Simulation summary

CsKAgF5 [Pmm2, No. 25] (superlattice with a 2 + 2 repeat) was studied in PET-MAD-S 1.6 (machine-learned potential), where its V/N equals 20.1 Å³/atom.
MgAl2S4 [I-4, No. 82] was studied in HSE06, where its V/N equals 22.1 Å³/atom. In the lab, MgAl2S4 (Pnma) shows a volume of 19.10 Å³/atom (diffraction).
TaNbN2 [Pmm2] (2 + 2 superlattice) was studied in SevenNet-0 (machine-learned potential), where its V/N equals 11.7 Å³/atom.
NiAu2Zn [P4/mmm, No. 123] was studied in PBEsol, where its V/N equals 14.3 Å³/atom.
Within PBEsol, MgYAu2Zn2 [P-3m1, No. 164] is found to have a V/N of 18.5 Å³/atom.
AgCu2I4 [P-42m, No. 111] was studied in PBEsol, where its V/N equals 30.7 Å³/atom.
FeB-type TiSi [Pnma, No. 62] was studied in MACE-MPA-0 (machine-learned potential), where its V/N equals 14.7 Å³/atom.
Mn2CoAl [F-43m, No. 216] was studied in PBEsol (remark: doubtful), where its V/N equals 11.2 Å³/atom.